Calculated properties

formula  space group  system  functional  remark  result  measured
FeB2  Pmmn  fixed RuB2 cell  HSE06 hybrid DFT  -  calculated band gap 0.00 eV  -
AuInTe2  P1  +1.6% biaxial strain parallel to (001)  DFT-LDA  -  energy relative to the unstrained cell 2.836 meV/atom; mean in-plane stress, positive in tension 0.968 GPa  -
TiV2C2  R-3m  -  GGA-PBEsol  -  resistivity times mean free path, ρλ (in the basal plane) 20.88 10⁻¹⁶ Ω m²; resistivity times mean free path, ρλ (along c) 21.85 10⁻¹⁶ Ω m²; Poisson's ratio (Hill average) 0.253; longitudinal speed of sound in a polycrystal 8.757 km/s; transverse speed of sound in a polycrystal 5.034 km/s; elastic Debye temperature 763.8 K  -
Hg2Zn3S2Te3  R3m  -  PET-OMat-S (machine-learned potential)  without LO-TO splitting  highest zone-center phonon frequency 299 cm-1  -
NaRhSe2  R-3m  -  r2SCAN meta-GGA  doubtful  mean electronic relative permittivity 11.70; long-wavelength refractive index (mean over directions) 3.420  -
PdS2Cl6  P-1  1 GPa  r²SCAN+D3(BJ)  doubtful: it relaxed to a cell whose proportions differ from the given one's by over 8%  lowest optical phonon at the zone centre (negative if imaginary) 59.30 cm⁻¹  -
Mn2As  P4/nmm  +1% uniaxial strain along [100]  HSE06 hybrid DFT  -  volume 17.9 Å³/atom  unstrained Mn2As (P4/nmm): volume 14.86 Å³/atom (diffraction)
Sc2AlN3  I4/mmm  +0.75% [001] uniaxial strain  SCAN  -  calculated smallest direct gap 0.779 eV  -
Sc2RuNi  P4/mmm  -  AM05  doubtful  mean Fermi velocity 3.838 10⁵ m/s  -
CrCu5  Cmmm  -  r2SCAN meta-GGA  -  density of states within about 0.4 eV of the Fermi level 0.349 states/eV per atom; highest zone-centre vibration of the computed cell 266.6 cm⁻¹; largest spin moment on one atom 3.523 μB  -
Al6As5Sb  P-4m2  2 GPa  r2SCAN meta-GGA  -  lowest optical phonon at the zone centre (negative if imaginary) 58.17 cm⁻¹; mean lattice thermal conductivity at 300 K 49.29 W/(m K); lattice thermal conductivity across the c axis at 300 K 57.17 W/(m K); lattice thermal conductivity along the c axis at 300 K 33.54 W/(m K); mean lattice thermal conductivity at 300 K with a single isotope of each element 49.72 W/(m K)  -
YAu4Sn  P6/mmm  -  r²SCAN+SOC  -  formation energy -0.47 eV/atom  -